AM05 predicts that ordered Ge0.1875Si0.8125 (Cm) (uniaxial [100] strain of +2%) has an electron effective mass of 0.31 m_0. r2SCAN gives ordered Sn0.25Si0.75 (R3m) a lowest zone-center optical phonon frequency (negative if imaginary) of 83.59 cm^-1. PET-OMAD-S (machine-learned potential) predicts that Sn4GeSi7 (Pm) ((001) biaxial strain, ε = -2%) has an E_strained − E_unstrained of 8.508 meV atom⁻¹ and an average in-plane normal stress (+ tensile, − compressive) of -2.867 GPa. PBEsol predicts that ordered WS1.5Te0.5 (P3m1) has a calculated lowest direct band-gap energy E_dir of 1.111 eV. rigid-ion Morse (force field) predicts that ordered Ge0.5Si0.5O2 (Cmmm) has a lowest zone-center optical phonon frequency (negative if imaginary) of 189.4 cm^-1. PBEsol gives sodium hexafluoroscandate (P2_1/c) ((001) biaxial strain, ε = -1%) a volume per atom of 13.0 Å^3/atom. In the lab, unstrained Na3ScF6 (P21/c) shows a volume of 13.20 Å³/atom (diffraction). PBEsol gives niobium phosphide (I4_1md) ((001) biaxial strain, ε = +1.6%) a unit-cell parameter a of 3.372 Å, a cell length c of 11.13 Å, a mass per unit volume of 6.504 g/cm³, an average nearest-neighbor distance of 2.527 Å, a smallest first-neighbour distance of phosphorus of 2.527 Å and a largest P–ligand distance in the first coordination shell of 2.548 Å. When unstrained NbP (I41md) is measured, a = 3.332 Å and the density is 6.504 g/cm³ (X-ray). optB88-vdW gives AuNi9In2 (Cmmm) (at 6 GPa) a calculated energy gap of 0.00 eV. PBEsol predicts that yttrium oxytelluride (I4/mmm) ((001) biaxial strain, ε = +1%) has a volume per atom of 18.9 Å^3/atom. PBEsol predicts that δ-TiH2 (Fm-3m) (+2.4% uniaxial strain along [111]) has a volume per atom of 7.0 Å^3/atom. Measurements on unstrained TiH2 (Fm-3m) find a volume of 7.25 Å³/atom (diffraction). PBEsol predicts that α-cristobalite SiO2 (P41212) (-0.75% biaxial strain in the (001) plane) has a lattice strain Δd/d0 of the (001) planes of -0.265 %. vdW-DF2 gives NbMoNi6 (P-6m2) a density of states within about 0.2 eV of the Fermi energy of 0.714 states/eV per atom.